Calculated properties

crystal	symmetry	method	remark	result	measured
B2 TiRu	Pm-3m	the RPA on formation and cohesion (on PBE's orbitals)	-	formation energy in the random phase approximation -0.77 eV/atom; cohesive energy in the random-phase approximation 6.25 eV/atom	formation enthalpy -154 kJ/mol (by calorimetry)
Ti2TcAl	P4/mmm	the RPA on formation and cohesion (on PBEsol's orbitals)	from hcp Ti	formation energy in the random phase approximation -0.51 eV/atom	-
Cu₂Ge₂La	No. 139	the RPA on formation and cohesion (on PBEsol's orbitals)	-	formation energy in the random phase approximation -0.59 eV/atom	-
Cu₃Ge₂Li₂Ni	No. 129	the RPA on formation and cohesion (on PBEsol's orbitals)	-	formation energy in the random phase approximation -0.23 eV/atom	-
Li₅Sn	No. 63	the RPA on formation and cohesion (on r²SCAN's orbitals)	from white Sn	formation energy in the random phase approximation -0.33 eV/atom	-
NbO₆ScSr₂	No. 14	the RPA on formation and cohesion (on PBEsol's orbitals)	-	formation energy in the random phase approximation -3.35 eV/atom	-
PtIn4	P4/mmm	the RPA on formation and cohesion (on PBEsol's orbitals)	from fcc In	formation energy in the random phase approximation -0.24 eV/atom	-
L12 GeNi₃	-	the RPA on formation and cohesion (on PBEsol's orbitals)	-	formation energy in the random phase approximation -0.27 eV/atom	formation enthalpy -117 kJ/mol
Be₅Rh	No. 216	the RPA on formation and cohesion (on PBEsol's orbitals)	-	formation energy in the random phase approximation -0.38 eV/atom; cohesive energy in the random-phase approximation 3.94 eV/atom	-
lithium metaaluminate (LiAlO₂)	No. 92	the RPA on formation and cohesion (on PBEsol's orbitals)	-	formation energy in the random phase approximation -2.98 eV/atom; cohesive energy in the random-phase approximation 5.35 eV/atom	formation enthalpy -1188.7 kJ/mol, or -3.0799 eV/atom (γ, 298.15 K, solution calorimetry)
ZrNiAl	P-62m	the RPA on formation and cohesion (on PBEsol's orbitals)	from hcp Zr	formation energy in the random phase approximation -0.65 eV/atom	-
LaPt	No. 63	the RPA on formation and cohesion (on PBEsol's orbitals)	-	formation energy in the random phase approximation -1.11 eV/atom	formation enthalpy -199 kJ/mol (298 K, high temperature calorimetry)
BLi₂N₂Na	No. 58	the RPA on formation and cohesion (on PBEsol's orbitals)	-	formation energy in the random phase approximation -0.83 eV/atom; cohesive energy in the random-phase approximation 4.01 eV/atom	-
BaAl2S4	Cccm	the RPA on formation and cohesion (on PBEsol's orbitals)	-	formation energy in the random phase approximation -1.76 eV/atom; cohesive energy in the random-phase approximation 4.46 eV/atom	-
As₂Ba₂Zn	No. 72	the RPA on formation and cohesion (on PBEsol's orbitals)	from grey As	formation energy in the random phase approximation -1.12 eV/atom	-
CaNiSi₃	No. 107	the RPA on formation and cohesion (on PBEsol's orbitals)	-	formation energy in the random phase approximation -0.41 eV/atom	-
Ti2SnB	R-3m	the RPA on formation and cohesion (on PBEsol's orbitals)	from hcp Ti and white Sn	formation energy in the random phase approximation -0.59 eV/atom	-
Al₃Pt	No. 62	the RPA on formation and cohesion (on PBEsol's orbitals)	-	formation energy in the random phase approximation -0.69 eV/atom	-
LiN₂P	No. 122	the RPA on formation and cohesion (on PBEsol's orbitals)	-	formation energy in the random phase approximation -0.82 eV/atom; cohesive energy in the random-phase approximation 4.44 eV/atom	-
CuGaLiNi	No. 216	the RPA on formation and cohesion (on PBEsol's orbitals)	-	formation energy in the random phase approximation -0.24 eV/atom	-
CeO₆Ti₂	No. 15	the RPA on formation and cohesion (on PBEsol's orbitals)	from hcp Ti	formation energy in the random phase approximation -3.27 eV/atom	CeO6Ti2 (C2/m): formation enthalpy -2949 kJ/mol (298 K, oxide melt drop solution calorimetry)
NaSn₂Tl	No. 139	the RPA on formation and cohesion (on PBEsol's orbitals)	from white Sn	formation energy in the random phase approximation -0.11 eV/atom	-